Within r2SCAN+D3(BJ), CaHfV2O8 (I-4m2) is found to have a volume of 12.4 Å³ per atom.
Fr2CuAgS3O (Cm) was studied in r2SCAN, where its volume equals 34.4 Å³ per atom.
ordered Cd0.4Hg0.2Zn0.4S (R3m) was studied in PBEsol, where its volume equals 22.5 Å³ per atom.
Within MACE-MPA-0 (machine-learned potential), NaICl2 (C2/c) is found to have a volume of 33.8 Å³ per atom.
La2LuY3Bi6 (C2/m) was studied in r2SCAN+SOC, where its volume equals 32.9 Å³ per atom.
Within HSE06, black orthorhombic CsPbI3 is found to have a volume of 47.5 Å³ per atom. In the lab, CsPbI3 (Pnma) shows a volume of 44.39 Å³/atom (293 K, diffraction).
LaYO3 (P63/mmc) was studied in HSE06, where its volume equals 16.6 Å³ per atom.
Hf4AgGaN2 (P-6m2) was studied in r2SCAN+SOC, where its volume equals 15.7 Å³ per atom.
MgV2Te4 (C2/m) was studied in MACE-MPA-0 (machine-learned potential), where its volume equals 25.7 Å³ per atom.
Al3PAsSb (P3m1) was studied in PBEsol, where its volume equals 24.0 Å³ per atom.
NiAs-type MgTe (P63/mmc) (-3% biaxial strain in the (11-20) plane) was studied in PBEsol, where its volume equals 24.9 Å³ per atom. In experiments on unstrained MgTe (P63mc), the volume is 33.00 Å³/atom (diffraction).
Within optB88-vdW, Mg2ZnO3 (Immm) (at 4 GPa) is found to have a volume of 9.6 Å³ per atom.
Rh2ZnIn (P4/mmm) (-2% biaxial strain in the (110) plane) was studied in mBEEF, where its volume equals 14.4 Å³ per atom.
Sn3PbTe4 (Pm-3m) was studied in optB88-vdW, where its volume equals 34.9 Å³ per atom.
NbPt6Sn (P4/mmm) was studied in r2SCAN, where its volume equals 16.0 Å³ per atom.
Ga5N4P (Imm2) was studied in r2SCAN, where its volume equals 12.8 Å³ per atom.
Ag2ZnBr4 (I-4) was studied in optB88-vdW, where its volume equals 29.3 Å³ per atom.
B2 CoGa (Pm-3m) (+1% biaxial strain in the (111) plane) was studied in PBEsol, where its volume equals 11.6 Å³ per atom. In experiments on unstrained CoGa (Pm-3m), the volume is 11.98 Å³/atom (diffraction).
BaAu2Sn2 (P21/m) was studied in HSE06, where its volume equals 26.3 Å³ per atom. As measured, BaAu2Sn2 (P4/nmm) has a volume of 25.76 Å³/atom (273 K, diffraction).
Within TM, GaAl2Sb3 (Imm2) is found to have a volume of 28.7 Å³ per atom.
ordered Cs0.5K0.5NaTe (P4mm) (+2.4% biaxial strain in the (110) plane) was studied in HSE06, where its volume equals 39.5 Å³ per atom.
Within PET-OMat-S (machine-learned potential), MnZn4 (Im-3m) (remark: not the ground state) is found to have a volume of 19.1 Å³ per atom.
Within r2SCAN, Dy2AsO2 (I4/mmm) is found to have a volume of 18.1 Å³ per atom.
Within r2SCAN, TiCoPtAl (F222) is found to have a volume of 13.6 Å³ per atom.